First-principles data

Formula & measured & Method & a [Å] & Unit-cell parameter b [Å] & c-axis length [Å] & Crystal density [g cm⁻³] & avg. NN distance r$_{NN}$ [Å] & Smallest interatomic separation [Å] \\
\hline
δ-Ni$_{2}$Si & a = 4.99, b = 3.72, c = 7.06 Å (diffraction, on the paper's own axes), density = 7.4 g/cm³ (orthorhombic, 298 K) & DFT (PBEsol) & 4.907 & 3.703 & 7.011 & 7.585 & 2.302 & 2.292 \\